At the HSE06+D3(BJ) level, a nanosheet of Hf3VSe6Te2 (space group Pm) (1 monolayer) shows a calculated band gap of 0.00 eV.
According to r²SCAN, BaMn2Bi2 (space group I4/mmm) (remark: not the ground state; doubtful: it relaxed to a cell whose proportions differ from the given one's by over 8%) has a density of states within about 0.2 eV of the Fermi level of 0.535 states/eV per atom, a spin polarisation near the Fermi level of -37.02 % and a largest spin moment on one atom of 4.514 μB. Experiment gives it an ordered moment of 3.83 μB (ThCr2Si2-type, single crystal, for Mn, 4 K, single-crystal neutron diffraction).
At the HSE06 level, a neutral Zr vacancy (site 2 of 2) in Zr6C3O2 (space group C2/m) (33-atom cell) shows a density of states within about 0.4 eV of the Fermi level of 0.229 states/eV per atom.
At the PBEsol level, the neutral K vacancy (V_K) in KAuO2 (space group Cmcm) (supercell of 48 atoms) (remark: doubtful: the moment doesn't fit the electron count, so bands are partly filled on this k-mesh) shows a net spin moment of the cell of 0.775 μB and a largest spin moment on one atom of 0.030 μB.
According to SevenNet-l3i5 (machine-learned potential), the neutral S vacancy (V_S) (next to 3 W) in NbW3S4Se4 (space group P-6m2) (36-atom cell, chemical potentials of the pure elements) (remark: doubtful: it includes the strain energy of another functional's geometry) has a formation energy of 2.78 eV.
At the PBEsol level, BaLaAgO4 (space group I4mm) (remark: doubtful: it relaxed to a cell whose proportions differ from the given one's by over 8%) shows a volume of 15.1 Å³ per atom.
According to HSE06, Cu2ZnSiSe2Te2 (space group C2) has a calculated widest gap near the Fermi level of 1.376 eV and a calculated gap between filled and empty levels of 1.376 eV.
At the TM level, B5N4P (space group Imm2) (remark: doubtful: it includes the strain energy of another functional's geometry) shows a formation energy of -0.75 eV per atom.